At the DFT (r2SCAN) level, Al1 As1 In6 P2 Sb4 (space group Cm) shows a formation energy of -0.28 eV per atom.

At the GW (G0W0@HSE06) level, Ga1 N2 Y1 (space group R-3m) shows a calculated smallest direct gap of 3.082 eV.

According to optB88-vdW, Ba2 Mo3 O8 (space group C2/m) has a density of states within about 0.4 eV of the Fermi level of 0.425 states/eV per atom, a spin polarisation near the Fermi level of 42.11 % and a largest spin moment on one atom of 1.993 μB.

According to DFT (LDA), Nb3 O6 Pb1 (space group P6_322) has a density of states within about 0.4 eV of the Fermi level of 0.409 states/eV per atom.

At the DFT (LDA) level, As1 Ga1 In1 P1 (space group Cm) (remark: doubtful: the gap is so narrow that the bands may be crossed or inverted) shows a calculated band gap of 0.10 eV.

According to DFT (r2SCAN), Mn1 O6 Pb2 Pt1 (space group R-3) has a density of 10.39 g/cm³, a mean distance to the nearest neighbour of 2.064 Å, a lattice constant a of 5.620 Å, a lattice constant c of 13.32 Å and a mean distance from the Mn site to its 6 nearest neighbours of 1.957 Å.

At the PET-OMat-S (machine-learned potential) level, Co1 Ge3 Ni4 Y2 (space group P-4m2) shows an elastic constant C44 of 55.43 GPa, a Poisson's ratio (Hill average) of 0.353, a longitudinal speed of sound in a polycrystal of 4.947 km/s, a transverse speed of sound in a polycrystal of 2.360 km/s and an elastic Debye temperature of 316.0 K.

At the DFT (PBEsol) level, Hf3PdCu2Zn3 (space group P-62m) shows a density of 11.40 g/cm³, a mean distance to the nearest neighbour of 2.620 Å, a lattice constant a of 7.150 Å and a mean distance from the Pd site to its 9 nearest neighbours of 2.656 Å.

According to SCAN+rVV10, Ga1 Hf1 Mg2 (space group P4/mmm) has a formation energy of -0.19 eV per atom.

At the DFT (r2SCAN) level, Fe1 Ge1 Mn1 (space group P6_3/mmc) (at a pressure of 6 GPa) (remark: doubtful) shows a volume of 12.7 Å³ per atom.

According to MACE-MPA-0 (machine-learned potential), Ag7 Au1 Cd2 Sb1 (space group Cm) has a bulk modulus of 74 GPa.

According to hybrid DFT (HSE06), Al1 Ir6 Mg5 (space group Immm) has a formation energy of -0.51 eV per atom.

At the DFT (r2SCAN) level, 2H-CuAlO2 (space group P63/mmc) (+1% biaxial strain in the (10-10) plane) shows a calculated smallest direct gap of 2.840 eV.

According to MACE-MPA-0 (machine-learned potential), Fe1 Ga1 Mn1 W1 (space group P4_222) has a volume of 13.1 Å³ per atom.

At the DFT (r2SCAN) level, Hf2CrIr (space group P4/mmm) shows an elastic constant C12 of 168.3 GPa, an elastic constant C13 of 123.9 GPa, an elastic constant C33 of 286.7 GPa, an elastic constant C44 of 92.18 GPa, a largest spin moment on one atom of 1.696 μB and a Poisson's ratio (Hill average) of 0.323.

At the hybrid DFT (HSE06) level, Ca1 Cu4 O4 Sr1 (space group I-4m2) (sheared by +2.25% between the [100] and [001] axes) shows a mean distance to the nearest neighbour of 1.949 Å.

At the SevenNet-0+D3(BJ) (machine-learned potential) level, Ag2 F5 O1 Sb1 (space group Imm2) (remark: without LO-TO splitting) shows a highest zone-center phonon frequency of 673 cm⁻¹.

At the DFT (PBEsol) level, Al1 Bi2 O6 Ti1 (space group R3) shows a bulk modulus of 127 GPa.

According to DFT (LDA), Ag1 Al3 Y4 (space group Pmm2) has a density of states within about 0.2 eV of the Fermi level of 1.032 states/eV per atom.

At the DFT (r2SCAN) level, Ge2 Ni2 Np1 (space group P4/mmm) shows a net magnetic moment of 0.00 μB per atom.

At the PET-OMat-S (machine-learned potential) level, Ba2Al7Sn (space group P-4m2) shows a lowest optical phonon at the zone centre (negative if imaginary) of 61.56 cm⁻¹.

According to DFT (PBEsol), C2 Ge5 Si8 Sn1 (space group Fmm2) (sheared by +0.75% between the [100] and [010] axes) has a density of states within about 0.4 eV of the Fermi level of 0.168 states/eV per atom, an energy relative to the unstrained cell of 0.128 meV/atom and a shear stress of 0.291 GPa.

At the r2SCAN+rVV10 level, MnSe (space group P-3m1) (-1% biaxial strain in the (0001) plane) shows a lattice constant a of 4.173 Å, a lattice constant c of 6.392 Å, a density of 4.613 g/cm³, a mean distance to the nearest neighbour of 2.524 Å, a shortest distance from Mn to its first shell of neighbours of 2.524 Å and a longest distance from Mn to its first shell of neighbours of 2.998 Å. In the lab, MnSe (P-3m1) shows a = 4.3 Å (film, 1 layer, low-temperature STM). In the lab, unstrained MnSe (cubic, Fm-3m) shows a density of 5.45 g/cm³ (298 K).

According to GLLB-SC, Ga2 Na2 Se1 Te3 (space group Fmm2) has a mean electron effective mass of 0.25 electron masses.